Calculated properties

optB88-vdW//rev-vdW-DF2 run on CH3C(C)CHC(CH3)CHO* + O* → CH3C(C)CC(CH3)CHO* + OH* on Ru(10-11) (remark: the same calculation in rev-vdW-DF2 missed its lab check) finished: ΔE‡ from the separately adsorbed reactants = 1.82 eV
r2SCAN meta-GGA run on interstitial hydrogen in amorphous gallium zinc oxide (Ga:Zn = 1:5), 150-atom sample no. 5, Fermi level at the conduction band minimum, against ½H2 (remark: a learned potential made the glass; not checked against measurements) finished: formation energy at the most stable site in charge state +1 = -1.03 eV, most-stable-site formation energy (charge -1, only hydridic H counted at -1) = 0.70 eV
HSE06 hybrid DFT run on polar orthorhombic (Pca21) ZrO2 with Y on 6.25% of the cation sites, Ti on 3.12% of the cation sites and compensating vacancies on 1.56% of the O sites, stress-free, one quasi-random Zr29Y2TiO63 cell, single domain, axis 1 the long one and 3 along the polarization as counted from fluorite (remark: not checked against measurements) finished: elastic stiffness C11 = 212 GPa, elastic stiffness C22 = 340 GPa, elastic stiffness C33 = 348 GPa, elastic stiffness C23 = 85 GPa, elastic stiffness C13 = 29 GPa, elastic stiffness C12 = 55 GPa
HSE06-D3(BJ)//r2SCAN+rVV10 run on amorphous SiO2 with a surface OH concentration of 4.1 per nm², reaction O-H* + Si(nPr)(OMe)3 → O-Si(OMe)3* + C3H8 (first ligand exchange), 1.45 nm² cell (remark: not checked against measurements; one patch of a glass that a learned potential made) finished: reactant adsorption energy (negative if bound) = -1.53 eV, energy of the separated products relative to the separated reactants = -2.12 eV, reaction energy at the most stable site found, from separated reactants to separated products = -2.19 eV, energy change from separated reactants to products still adsorbed on the surface = -2.53 eV, desorption energy of the volatile product = 0.41 eV
scalar-relativistic Hartree-Fock run on isolated neutral C–Ir diatomic system, lowest electronic state found, head-on collision, by centre-of-mass energy (remark: not checked against measurements) finished: minimum interatomic separation R_min in a collision at 300 eV = 0.648 Å, minimum interatomic separation R_min in a collision at 1000 eV = 0.4454 Å, minimum interatomic separation R_min in a collision at 3000 eV = 0.2968 Å
r2SCAN meta-GGA run on In vacancy decorated with 2 H atoms near the amorphous Al2O3/amorphous In3GaZn2O8 interface, 2.3 Å into the amorphous In3GaZn2O8 from interface 1 (remark: one site in one model; not checked against measurements) finished: defect passivation energy, H2 molecule reference, mid-gap Fermi level of amorphous In3GaZn2O8 (negative = energy released) = -4.64 eV
r2SCAN meta-GGA run on amorphous InGaZnO4 (a-InGaZnO4), O atom (bonded to 1 In and 2 Ga; 3.96 Å from the defect) at an O vacancy holding two H (charge +2; as one H on metal and a hydroxyl; the missing O was bonded to 3 In and 1 Zn; nearest metals In at 1.8 Å, Zn at 2.0 Å, In at 2.4 Å, In at 2.6 Å and Ga at 3.5 Å) (remark: such values missed their lab check; a learned potential made the glass; includes a lasting rearrangement of the glass) finished: C_Q(¹⁷O) = 3.75 MHz, electric-field-gradient (EFG) asymmetry η = 0.46
transition-state theory on RPBE with PBEsol's prefactor run on single Cu adatom at a close-packed step on the Rh(100) surface (remark: the same calculation in r2SCAN+rVV10 missed its lab check on barriers) finished: k_hop,down per path (T = 25 °C) = 1.6 s⁻¹, k_hop,down per path (T = 100 °C) = 480 s⁻¹, k_hop,down per path (T = 250 °C) = 330000 s⁻¹, k_hop,down per path (T = 400 °C) = 1.2e+07 s⁻¹
HSE06 hybrid DFT run on zinc-blende GaAs (F-43m), Cd on Ga's site finished: minimum Cd–As interatomic distance in charge state 0 = 2.55 Å, Cd dopant offset from the lattice site at q = 0 = 0.02 Å, minimum Cd–As interatomic distance in charge state -1 = 2.54 Å, Cd dopant offset from the lattice site at q = -1 = 0.03 Å
ωB97M-V//ωB97X-D3(BJ) run on gaseous SiH(SMe), name: hydrido(methanethiolato)silicon (remark: not checked against measurements) finished: EA_adiab = 0.61 eV
collision-limit rate theory on PBE0-D3(BJ)//ωB97X-D3(BJ) run on the gas-phase protolysis Al(CH3)2Cl + (CH3)2NNH2 → Al(CH3N(CH3)NH)(CH3)2 + HCl (remark: the same calculation in ωB97M-V missed its lab check on rates; no saddle was found, and the real rate may be far lower; the pair may be trapped as a complex) finished: log10 of the upper-bound bimolecular rate constant in cm³/(molecule·s) at 100 °C (high-pressure limit) = -20.9, log10 of the upper-bound bimolecular rate constant in cm³/(molecule·s) at 200 °C (high-pressure limit) = -18.8, log10 of the upper-bound bimolecular rate constant in cm³/(molecule·s) at 300 °C (high-pressure limit) = -17.4, log10 of the upper-bound bimolecular rate constant in cm³/(molecule·s) at 400 °C (high-pressure limit) = -16.4
ωB97M-V//r2SCAN+rVV10 run on amorphous Si3N4 with 4.3×10¹⁴ cm⁻² NH2 and 4.3×10¹⁴ cm⁻² NH, reaction N-H* + Ru(EtCp)(dmpd) → N-Ru(EtCp)* + Hdmpd (Ru(EtCp)(dmpd) = (2,4-dimethylpentadienyl)(ethylcyclopentadienyl)ruthenium), 1.16 nm² cell (remark: r2SCAN+rVV10 missed its lab check on barriers; crowded by its periodic images; its edge-sharing tetrahedra may be unusually reactive; one patch of a glass that a learned potential made; the saddle may be that of another motion; the slab has a lower form) finished: E_a from the adsorbed state = 1.58 eV, transition-state energy relative to the separated reactants = 0.49 eV
LDA on r2SCAN+rVV10 geometries run on tetragonal P4mm PbTiO3(001) ferroelectric capacitor with Pt(001) electrodes under short-circuit boundary conditions, 17 cation planes thick, ending in TiO2, fcc Pt strained to fit the film, abrupt single-domain model, with Nb in place of all the outermost cations at its top interface, polarized away from the top interface (remark: not checked against measurements; a band edge may be pinned at the Fermi level) finished: change in the top electron barrier on going from the stoichiometric to the off-stoichiometric interface = -0.36 eV
r2SCAN+rVV10//rev-vdW-DF2 run on the reaction RuH2(PF3)2* → RuH2(PF3)* + PF3* on Ru/Si-terminated CsCl-type RuSi(110) (remark: the same calculation in rev-vdW-DF2 missed its lab check; the barrier may be too low, as DFT didn't follow the whole path) finished: activation energy (E_a) relative to the adsorbed reactant state = 1.03 eV
a collision-limit estimate on CCSD(T)//PBE0-D3(BJ) run on gas-phase reaction Ba(acac)2 → Ba(acac) + acac, acac: acetylacetonato (remark: not checked against measurements) finished: log₁₀ of the upper-bound high-pressure-limit rate coefficient in s⁻¹ at 200 °C = -31.7, log₁₀ of the upper-bound high-pressure-limit rate coefficient in s⁻¹ at 300 °C = -22.6, log₁₀ of the upper-bound high-pressure-limit rate coefficient in s⁻¹ at 400 °C = -16.3
DFT-LDA run on P21/c HfO2, clamped to the polar phase's (001) plane at -2% biaxial strain, in its own lowest orientation (remark: not checked against measurements) finished: smallest pseudocubic lattice constant = 4.878 Å, b_pc (a_pc ≤ b_pc ≤ c_pc) = 5.079 Å, longest pseudocubic lattice parameter = 5.292 Å
r2SCAN-D4//ωB97X-D3(BJ) run on the gas-phase dissociative ionization e⁻ + SnHMe → SnMe⁺ + H + 2 e⁻ (remark: not checked against measurements) finished: thermochemical threshold at 0 K = 9.40 eV
r2SCAN+rVV10 run on one Ti atom on free-standing monolayer h-BN with a four-atom hole (one N and its three neighbours) whose 6 rim atoms are replaced by O (remark: not checked against measurements) finished: energy barrier for passing through the monolayer from the landing site = 0.14 eV
ωB97X-D3(BJ) run on gas-phase reaction Ru(tmm)(CO)2 + SiH3NHSiH3 → RuH(N(SiH3)2)(tmm)(CO)2, second reactant: a molecular model of an imide bridge; surface modeled: silicon nitride; tmm: trimethylenemethane (remark: a species has a lower, rearranged form; a species is a high-lying triplet, not what would really form) finished: Hirshfeld partial charge on Ru in the reaction product = 0.38 e
LAK on r2SCAN geometries run on amorphous indium zinc oxide with an atomic In:Zn ratio of 1:3, Zn atom (bonded to 4 O; 3.94 Å from the defect) at an O vacancy holding two H (charge +2; as one H on metal and a hydroxyl; the missing O was bonded to 3 In and 1 Zn; nearest metals Zn at 2.1 Å, In at 2.1 Å, In at 2.2 Å, In at 2.7 Å and Zn at 2.8 Å) (remark: such values missed their lab check; a learned potential made the glass) finished: C_Q(⁶⁷Zn) = -24.6 MHz
r2SCAN with HSE06 band edges run on beta-Ga2O3 (C2/m), Nb on Ga's site, on the 4i site with 6 O neighbours at a mean 2.00 Å, in the growth that favours it most, with chemical potentials relative to the elements of -1.77 eV for Nb and -0.17 eV for Ga (remark: a lower state may be missing; not checked against measurements) finished: formation energy (charge +2, Fermi level at VBM) = -5.58 eV, formation energy (charge +1, Fermi level at VBM) = -2.44 eV, formation energy for E_F in the middle of the band gap = -1.38 eV
rev-vdW-DF2 run on reaction tmeda* → CH3N(CH2)CH2CH2N(CH3)CH3* + H* on Si-terminated CoSi2(111), tmeda: tetramethylethylenediamine (remark: not checked against measurements) finished: ΔE of reaction with adsorbates at infinite separation = 0.26 eV
HSE06 on r2SCAN geometries run on amorphous In-Ga-Zn oxide (In:Ga:Zn = 3:1:1), metal with a share of the trapped electrons at an O vacancy holding one H (charge -1; with two electrons trapped on metals) (remark: such values missed their lab check; a learned potential made the glass; most sites may ionize in a larger cell; some sites include a lasting rearrangement of the glass; most sites are probably less stable than at charge +1) finished: mean abs(C_Q) of ⁷¹Ga for 5 sites with Ga as that atom = 23.3 MHz, ⁷¹Ga nuclear quadrupole coupling constant C_Q (smallest absolute value, 5 sites with Ga in that position) = 16.9 MHz, maximum magnitude of C_Q(⁷¹Ga) over 5 such Ga sites = 36.6 MHz, SD (1σ) of absolute ⁷¹Ga C_Q values (5 Ga sites) = 7.9 MHz
r2SCAN+rVV10//rev-vdW-DF2 run on AlCpCl adsorbed on Al/Sc-terminated Al3Sc(111) (remark: the same calculation in rev-vdW-DF2 missed its lab check; some starts fell apart, so it may be short-lived) finished: formation energy ΔE_f with respect to solid aluminum and gaseous CH4, HCl and H2 = 4.02 eV
r2SCAN+rVV10 run on Cd-substituted m-phase HfO2 (P21/c) with a Cd cation fraction of 9.38% and a compensating O-vacancy fraction of 4.69%, stress-free, one quasi-random Hf29Cd3O61 cell finished: mean atomic charge of Cd from Bader analysis = 1.32 e, mean atomic charge of Hf from Bader analysis = 2.71 e, mean atomic charge of O from Bader analysis = -1.36 e
HSE06-D3(BJ)//r2SCAN+rVV10 run on AlN(0001) with a mixed 3:1 OH:H2O termination covering all outermost Al atoms, etch step *Al + *OH + HF(g) + NH3(g) → *Al-F + H2O(g) + NH3(g) (HF turning OH into H2O, with NH3 as the proton's relay), 1.00 nm² cell (remark: not checked against measurements; a barrierless path may exist; a higher saddle may lie on the way; other bonds change too; the polar slab has an unscreened field; the saddle covers only a later part of the step; the surface is metastable, as it has a lower form) finished: reaction barrier relative to the initial structure of the pathway = 0.77 eV, transition-state energy relative to the separated reactants = -0.87 eV
scalar-relativistic ωB97M-V run on isolated neutral He–Pd diatomic system, lowest electronic state found, head-on collision, by centre-of-mass energy (remark: not checked against measurements) finished: minimum interatomic separation R_min in a collision at 1000 eV = 0.2725 Å, minimum interatomic separation R_min in a collision at 3000 eV = 0.1535 Å
r2SCAN+rVV10//rev-vdW-DF2 run on IrSi (Pnma), (100) surface, outer planes as cut: Si/Ir2/Si/Si at depths of 0.0/1.0/2.0/2.8 Å, axes: 5.6 × 3.3 × 6.3 Å (remark: not checked against measurements) finished: work function φ = 5.1 eV [measured: IrSi (Pnma): work function 5.08 eV (photoemission in UHV)]
optB88-vdW//rev-vdW-DF2 run on SiCl2SiCl3 on the Ni/Si-terminated NiSi(010) surface (b < a < c setting) (remark: the same calculation in rev-vdW-DF2 missed its lab check) finished: formation energy (gas-phase references: HCl, SiH4, H2) = -5.58 eV
transition-state theory on rev-vdW-DF2//r2SCAN+rVV10 run on bare Pt(111), reaction Ru(tmm)(CO)3 → Ru(tmm)(CO)2* + CO* (Ru(tmm)(CO)3 = tricarbonyl(trimethylenemethane)ruthenium) at a full inhibitor layer of trimethoxy(propyl)silane (bound by Si(nPr)(OMe)3 → SiC6H15O3* + ½ H2; 1.8 per nm²), 1.67 nm² cell, gas at 10 Pa (remark: not checked against measurements; from a constrained structure, not a true saddle; the inhibitors move aside, over an unknown barrier; the top may be a constrained point on the way into the layer; with estimated vibrations) finished: activation energy for reaction out of the adsorbed state from the Arrhenius equation at 250 °C = 0.02 eV, log10(k/s⁻¹) from the adsorbed state at 250 °C = 11.9, log10 of the reverse rate constant in s⁻¹ at 250 °C = 11.9, log10(forward TOF / s⁻¹) at 250 °C, without the back reaction = 1.4
PBE0-D3(BJ)//ωB97X-D3(BJ) run on the gas-phase dissociation ScI → Sc + I (remark: not checked against measurements; includes a large, rough spin-orbit shift; a ground state's spin is unsure) finished: bond dissociation energy at 0 K = 3.31 eV
CCSD(T)//ωB97X-D3(BJ) run on reaction InOBr(g) → InBr(g) + O(g) (remark: not checked against measurements) finished: bond dissociation energy at 0 K = 2.29 eV